In the lab, unstrained Ta2O5 (Amm2) shows a band gap of 4.0 eV (powder, diffuse reflectance). We ran LAK on monoclinic Ta2O5 (space group No. 8) (shear strain of +3% between the [010] and [001] directions) and found that its calculated direct band gap is 3.777 eV.

We ran GFN1-xTB (tight binding) on trigonal In5GaN6 (space group No. 156) (uniaxial [0001] strain of +2.4%, laterally clamped) and found that its E(ε) − E(0) is 4.135 meV per atom and its axial stress under uniaxial loading (tensile positive) is 3.294 GPa.

When trigonal CdPbS2 (space group No. 156) is calculated with GGA-PBEsol, the electron effective mass is 0.41 m_e.

When Bi-V is calculated with GGA-PBEsol (remark: doubtful), the average Fermi velocity is 13.74 10⁵ m/s and the energy relative to the C2/m phase is 70.76 meV per atom.

When orthorhombic SnO (space group No. 31) is calculated with rev-vdW-DF2, the harmonic average of the effective mass of holes over crystal directions is 0.884 m_e.

When orthorhombic VNbTi2Si4 (space group No. 47) is calculated with r²SCAN, the DOS near E_F (about ±0.2 eV) is 0.534 states/eV per atom.

Experiment gives WSe2 (P63/mmc) a smallest direct gap of 1.73 eV (2H). We ran LDA (VWN) on 2H-WSe2 and found that its calculated direct band gap is 1.549 eV.

When Mg0.5Zn0.5O (alloy) is measured, the band gap is 4.5 eV (film, metastable solid solution). When MgZnO2 (space group P3m1) (+1% biaxial strain in the (0001) plane) is calculated with DFT-LDA, the calculated bandgap energy is 1.5 eV.

Experimentally, unstrained Hf0.5Ti0.5O2 (Pbcn) has a density of 7.21 g/cm³. We ran GGA-PBE on orthorhombic ordered Hf0.5Ti0.5O2 (space group No. 18) (-1% biaxial strain parallel to (001)) and found that its a is 4.685 Å, its unit-cell parameter b is 5.063 Å, its cell length c is 5.737 Å, its crystal density is 7.087 g cm⁻³, its ⟨d_NN⟩ is 1.958 Å and its minimum distance from O to its nearest neighbors is 1.899 Å.

We ran PBE+D3 on orthorhombic In2ZnSe4 (space group No. 39) (remark: doubtful) and found that its harmonic average of the effective mass of holes over crystal directions is 0.263 m_e.

As measured, unstrained Ti2N (I41/amd) has a volume of 12.58 Å³/atom (diffraction). When delta′-Ti2N (space group I41/amd) (+0.75% biaxial strain in the (001) plane) is calculated with AM05, the volume per atom is 13 A^3/atom.

When monoclinic Ge3Sc2Se3Te3 (space group No. 12) (uniaxially strained by -0.8% along [001]) is calculated with PET-OMat-S (machine-learned potential), the volume per atom is 26 A^3/atom.

We ran GGA-PBEsol on cubic BiRbK2Cl6 (space group No. 225) and found that its calculated bandgap energy is 3.8 eV.

When rock-salt YSe (space group Fm-3m) (at 2 GPa) is calculated with r²SCAN, the DOS near E_F (about ±0.2 eV) is 0.481 states/eV per atom and the average Fermi velocity is 8.775 10⁵ m/s.

We ran r²SCAN on Pb3Hg3Zn2Se8 (space group Cmm2) and found that its lowest optical phonon frequency at Γ (imaginary shown as negative) is -30.83 cm^-1.

We ran GFN1-xTB (tight binding) on tetragonal ordered InP0.25As0.75 (space group No. 121) (remark: without LO-TO splitting) and found that its highest Γ-point phonon frequency is 324 cm^-1.

When hexagonal EuGe2 (space group No. 191) (+3% biaxial strain parallel to (0001)) is calculated with GGA-PBE (remark: doubtful), the DOS near E_F (about ±0.2 eV) is 0.392 states/eV per atom and the spin polarization near E_F is 16.28 %.

When trigonal ordered Ga0.875In0.125P (space group No. 156) is calculated with GGA-PBEsol, the crystal density is 4.265 g cm⁻³, the ⟨d_NN⟩ is 2.367 Å, the a is 3.868 Å, the cell length c is 25.57 Å and the average nearest-neighbor distance at the 4-coordinate In site is 2.479 Å.

When rhombohedral ordered Ta0.5Nb0.5Si (space group No. 166) (under an applied pressure of 12 GPa) is calculated with GGA-PBEsol, the DOS near E_F (about ±0.2 eV) is 0.608 states/eV per atom and the average Fermi velocity is 5.237 10⁵ m/s.

We ran r2SCAN+SOC on tetragonal NbTaK2O6 (space group No. 123) (uniaxially strained by +4.5% along [100]) and found that its volume per atom is 13 A^3/atom.

We ran PBE+D3 on monoclinic ordered CeCl1.5Br1.5 (space group No. 6) (remark: doubtful: it includes the strain energy of another functional's geometry) and found that its heat of formation is -2.2 eV atom⁻¹.

We ran revPBE on rhombohedral ordered Si0.5Ge0.5 (space group No. 166) and found that its volume per atom is 22 A^3/atom.

Experiment gives Fe4PrSb12 (Im-3) a = 9.129 Å (skutterudite). When cubic Fe4PrSb12 (space group No. 204) is calculated with GGA-PBE, the a is 9.185 Å.

When trigonal TaTiTe4 (space group No. 164) (uniaxially strained by -4.5% along [11-20]) is calculated with PBE+D3(BJ), the DOS near E_F (about ±0.2 eV) is 0.630 states/eV per atom, the E(ε) − E(0) is 15.21 meV per atom and the axial stress under uniaxial loading (tensile positive) is -4.009 GPa.

We ran GGA-PBE on LaPd2As2 (space group I4/mmm) (on the lattice of SrPd2As2) and found that its DOS near E_F (about ±0.2 eV) is 0.346 states/eV per atom, its ħω_p (directional average) is 4.159 eV, its unscreened plasma energy in the basal plane is 3.725 eV, its c-axis Drude plasma frequency is 4.913 eV, its (ρλ)_avg over directions is 18.10 10⁻¹⁶ Ω m² and its ab-plane ρ × λ is 22.61 10⁻¹⁶ Ω m².

When tetragonal PtMn3 (space group No. 115) (-2.25% biaxial strain parallel to (001)) is calculated with SevenNet-0 (machine-learned potential) (remark: doubtful), the E(ε) − E(0) is 8.874 meV per atom and the average in-plane stress (σ_xx + σ_yy)/2 (tensile > 0) is -5.721 GPa.

We ran rigid-ion Morse (force field) on rutile (TiO2) (-1.5% biaxial strain parallel to (100)) and found that its E(ε) − E(0) is 6.266 meV per atom and its average in-plane stress (σ_xx + σ_yy)/2 (tensile > 0) is -6.468 GPa.

When orthorhombic SnCo2Ag (space group No. 25) is calculated with GGA-PBEsol, the heat of formation is 0.2 eV atom⁻¹.

When orthorhombic Sc2PCl (space group No. 69) is calculated with AM05 (remark: doubtful: it includes the strain energy of another functional's geometry), the heat of formation is -1.1 eV atom⁻¹.

Experimentally, AlYO3 (perovskite, Pnma) has a formation enthalpy of -1813.4 kJ/mol (298 K). When rhombohedral AlYO3 (space group No. 167) is calculated with GGA-PBE (remark: doubtful: it includes the strain energy of another functional's geometry), the heat of formation is -3.3 eV atom⁻¹.

When triclinic Hg2MnTeO6 (space group No. 2) is calculated with r²SCAN, the magnetic moment per atom is 0.0 μB/atom.

When tetragonal GeZnO2 (space group No. 99) is calculated with r²SCAN (remark: doubtful: it includes the strain energy of another functional's geometry), the heat of formation is -1.1 eV atom⁻¹.